Calculated properties

Ag2Br2Cl4Pd (Pnnm, #58) by r2SCAN meta-GGA -> mean atomic volume 24.7 Å3/atom
CsRbBi2O4 (cesium rubidium bismuth oxide) (C2, #5) by HSE06 hybrid DFT -> computed bandgap energy 3.26 eV
VMoC2 (vanadium molybdenum carbide) (R-3m, #166) by DFT (PBE) -> mass per unit volume 7.31 g/cm^3, formation energy with respect to competing phases 178 meV atom⁻¹, energy of cohesion 7.00 eV per atom, DOS at E_F 0.58 per eV per atom
A15 IrTi3 by r2SCAN meta-GGA -> site magnetic moment (max.) 0.34 μ_B, net magnetization 0.07 T, magnitude of the spin polarisation P at the Fermi energy 1 %, FM stabilisation energy against the most favourable competing order -4.1 meV per magnetic atom
aluminium thiophosphate (P-42c, #112) by r2SCAN meta-GGA -> mass per unit volume 2.01 g/cm^3, formation energy with respect to competing phases -28 meV atom⁻¹, energy of cohesion 3.83 eV per atom
vanadium(II) oxide (P-62m, #189) by r2SCAN meta-GGA -> mean atomic volume 10.3 Å3/atom; vs lab value: VO (Fm-3m): volume 8.74 Å³/atom (diffraction)
LiYVO4 (P4/nmm) by r²SCAN+U -> mass per unit volume 4.54 g/cm^3, formation energy with respect to competing phases 73 meV atom⁻¹
CaMn2P2 (calcium manganese phosphide) (P-3m1, #164) by r²SCAN+rVV10 -> formation enthalpy -0.98 eV per atom
GdPdCu4 (F-43m) by r2SCAN meta-GGA -> computed bandgap energy 0.00 eV
Ba2GeSe4 (P21/m, #11) by r2SCAN meta-GGA -> formation enthalpy -1.60 eV per atom
tungsten(IV) oxydichloride (P42/mcm, #132) by r²SCAN+U+rVV10 -> mass per unit volume 5.52 g/cm^3, formation energy with respect to competing phases 79 meV atom⁻¹; vs lab value: WOCl2 (monoclinic): density 5.92 g/cm³
AgF2FeO (Ima2, #46) by r²SCAN+U -> computed bandgap energy 2.30 eV
Cs2Sn2O3 (I213) by r²SCAN+rVV10 -> computed bandgap energy 1.69 eV
TmPaO4 (thulium protactinium oxide) (P4/mmm, #123) by r2SCAN meta-GGA -> formation enthalpy -4.06 eV per atom
BaBiCsO6W (F-43m, #216) by HSE06 hybrid DFT -> computed minimum direct energy gap 3.31 eV
K2PdP2 (potassium palladium phosphide) (Cmcm, #63) by r²SCAN+rVV10 -> mean atomic volume 25.7 Å3/atom; vs lab value: volume 26.05 Å³/atom (diffraction)